First-principles data

- γ-glycine (C2H5NO2): MACE-MPA-0+D3(BJ) (machine-learned potential) volume 8.2 A^3/atom [measured: volume = 7.84 Å³/atom (295 K, diffraction)]
- monoclinic ScBN2 (P21/m, monoclinic): rev-vdW-DF2 volume 9.9 A^3/atom
- tetragonal NaAlSe2 (I4/mcm, tetragonal): r2SCAN volume 23.1 A^3/atom [measured: NaAlSe2 (C2/c): volume = 24.88 Å³/atom (diffraction)]
- MgHCl (P63/mmc), +1.5% biaxial strain in the (11-20) plane: r2SCAN volume 19.8 A^3/atom